DFT results

| Formula | Space group | Functional | Result | lab value |
|---|---|---|---|---|
| sodalite-type AlPO₄ | P4̄3n | r2SCAN meta-GGA | electronic part of the relative permittivity (ε_el) 1.85 | AlPO4 (P3221): electronic permittivity = 2.32 (in the basal plane, optical value quoted from Weber's handbook) |
| LiMoO₃F | C2/m | HSE06 hybrid DFT | electronic part of the relative permittivity (ε_el) 3.06; frequency of the lowest-lying optic mode at the zone centre 71 cm^-1; wavenumber of the highest vibrational mode at the Brillouin zone center with TO–LO splitting 1082 cm^-1 | - |
| LaB2N3 | P63/mcm | r2SCAN meta-GGA | electronic part of the relative permittivity (ε_el) 5.53; frequency of the lowest-lying optic mode at the zone centre -77 cm^-1; wavenumber of the highest vibrational mode at the Brillouin zone center with TO–LO splitting 1340 cm^-1 | - |
| LiBO₂ | P2₁/c | r2SCAN meta-GGA | electronic part of the relative permittivity (ε_el) 2.50; frequency of the lowest-lying optic mode at the zone centre 102 cm^-1; wavenumber of the highest vibrational mode at the Brillouin zone center with TO–LO splitting 1603 cm^-1; total width of the hyperbolic bands 748 cm^-1; frequency of the softest polar mode 347 cm^-1 | - |